Calculations on Cr$_2$CaS$_4$ in P2/m, #10 (up-up-down spin configuration) with DFT-HSE06 yield a maximum local spin moment of 3.053 Bohr magnetons and an energy relative to the ferromagnetically initialized state of -0.580 meV per Cr atom. With DFT-PBEsol, we obtain for Pd3CoPtNi5 in Pm (+1.5% biaxial strain in the (001) plane) a unit-cell edge length a of 6.435 Å, a unit cell dimension b of 2.668 Å, a unit cell dimension c of 7.438 Å, a crystallographic density D$_x$ of 11.57 g/cm^3, an average distance from each atom to its closest neighbor of 2.516 Å and a minimum first-shell coordination distance d$_{min}$ of Ni of 2.457 Å. Calculations on Mo$_2$CaO$_5$ in Pmmn, #59 with SevenNet-l3i5 (machine-learned potential) (remark: doubtful: it relaxed to a cell whose proportions differ from the given one's by over 8%) yield a cell volume per atom of 15 A^3/atom. Calculations on C$_3$H$_3$BrO$_2$ in Cmc2$_1$, #36 (at 4 GPa) with MACE-MPA-0+D3(BJ) (machine-learned potential) yield a cell volume per atom of 11 A^3/atom. Experiment gives C3H3BrO2 (Cmc21) at ambient pressure a volume of 12.01 Å³/atom (100 K, diffraction). With M06-SX, we obtain for chalcopyrite CdGeP$_2$ ((001) in-plane biaxial strain of +3%) a calculated minimum direct band gap of 1.550 eV. Measurements on unstrained CdGeP2 (I-42d) find a band gap of 1.8 eV. Calculations on C40H60N2O6 in P-1 (at 2 GPa) with HSE06+D3(BJ) yield a calculated band gap of 1.7 eV. As measured, C40H60N2O6 (P-1) has an optical gap of 1.91 eV (film, optical absorption). With DFT (LDA), we obtain for TiMg$_6$O$_8$ in Fm$\bar{3}$m, #225 a hole conductivity effective mass (directional harmonic mean) of 1.895 m_0. With WC, we obtain for Ti$_2$ZrC in Cmmm, #65 a calculated band gap of 0.0 eV. Calculations on BeCaO2 in I-42d (+1.5% biaxial strain in the (001) plane) with DFT-PBEsol yield a median of the optical transition energies of 9.084 eV, a ΔE vs. the undeformed cell of 3.387 meV/atom and an average of the two in-plane principal stresses (tension taken as positive) of 3.778 GPa. With LAK, we obtain for NiIr$_2$Mo$_3$Si$_3$ in P3m1, #156 (at the lattice parameters of Mo$_3$Co$_2$NiSi$_3$) a near-Fermi-level density of states (DOS, window half-width ≈ 0.2 eV) of 0.422 states/eV per atom. With DFT-r2SCAN, we obtain for Sn$_3$SeTe$_2$ in I4/mmm, #139 (at 3 GPa) a volume change of -5.516 %. With DFT-PBEsol, we obtain for the barium calcium zirconium oxide BaCaZr2O6 in Amm2, no. 38 a cell volume per atom of 14 A^3/atom. Calculations on NiPt in P2$_1$3, #198 with DFT-PBEsol yield a cell volume per atom of 13 A^3/atom. Calculations on Ga3Al5P7As in R3m (+1.5% biaxial strain in the (0001) plane) with DFT-r2SCAN yield an effective mass of electrons of 0.37 m_0. Calculations on C$_{10}$H$_8$N$_2$O$_2$Se in P$\bar{1}$, #2 with DD-RSH-CAM yield a calculated minimum direct band gap of 4.377 eV. Calculations on Li$_3$NaK$_8$Sb$_4$ in Imm2, #44 with TPSS (remark: doubtful: it includes the strain energy of another functional's geometry) yield a ΔE$_f$ of -0.5 eV per atom.